Computed values

- Na₂YbNb₂O₇ (sodium ytterbium niobium oxide) (space group Imm2, #44): r²SCAN atomic volume 13.1 A^3/atom
- KHgPaCl₆ (potassium mercury protactinium chloride) (space group P3̄1c, #163): r²SCAN+rVV10 atomic volume 35.6 A^3/atom
- Mn-Ni-Pd compound Mn₄NiPd₅ (space group C2/m, #12): r²SCAN atomic volume 14.3 A^3/atom
- Tb-Ir-Ga compound Tb₃Ir₃Ga₈ (space group Immm, #71): r²SCAN atomic volume 17.9 A^3/atom
- Ti3AuC (space group P21/m): r²SCAN atomic volume 14.7 A^3/atom
- TbFe₂B₂ (terbium iron boride) (space group I4/mmm, #139): r²SCAN atomic volume 12.1 A^3/atom
- NaEuGdH6 (space group P3): r²SCAN atomic volume 12.2 A^3/atom
- Sc-Mg-Au compound Sc₂MgAu₃ (space group P3̄m1, #164): r²SCAN atomic volume 18.8 A^3/atom
- Cu₁₀Hg₃Zn₂Sn₅S₂₀ (space group C2, #5): r²SCAN atomic volume 20.7 A^3/atom
- C26H26S2 (space group P-1): r²SCAN+rVV10 atomic volume 9.0 A^3/atom; vs expt.: volume 9.44 Å³/atom (120 K, diffraction)
- Ti₄SnC₂Se (space group P6̄m2, #187): r²SCAN atomic volume 14.2 A^3/atom
- K₃SbTe₃ (space group P2₁3, #198): r²SCAN+rVV10 atomic volume 39.1 A^3/atom; vs expt.: volume 40.09 Å³/atom (diffraction)
- C₄H₁₀Al₃FNO₁₃P₃ (space group P1̄, #2): r²SCAN+rVV10 atomic volume 10.7 A^3/atom; vs expt.: volume 10.92 Å³/atom (293 K, diffraction)
- Tb(SO₄)F·H₂O (space group P2₁/c, #14): r²SCAN atomic volume 10.5 A^3/atom; vs expt.: volume 10.67 Å³/atom (293 K, diffraction)
- Cs₈OI₃Br₃ (space group R3̄m, #166): r²SCAN+rVV10 atomic volume 52.4 A^3/atom
- Sr-Pd compound Sr₃Pd (space group Pnma, #62): r²SCAN atomic volume 39.4 A^3/atom
- Sr-Zn-Ga compound SrZnGa (space group Imm2, #44): r²SCAN atomic volume 23.5 A^3/atom
- Nd5Mg41 (space group I4/m): r²SCAN atomic volume 24.2 A^3/atom
- Na2CuPt2O6 (space group C2/m): r²SCAN atomic volume 12.0 A^3/atom
- TlVO(SO₄)₂ (space group P2₁2₁2₁, #19): r²SCAN atomic volume 14.3 A^3/atom
- La₆Sb₅S (space group C2/m, #12): r²SCAN+rVV10 atomic volume 33.2 A^3/atom
- CsCo₂Cl₇ (cesium cobalt chloride) (space group P2₁/m, #11): r²SCAN+U+rVV10 atomic volume 25.1 A^3/atom
- C₁₂H₁₆N₂O₄Se (space group C2, #5): r²SCAN+rVV10 atomic volume 9.5 A^3/atom
- La2Sc3Pt4 (space group P21/c): r²SCAN atomic volume 22.0 A^3/atom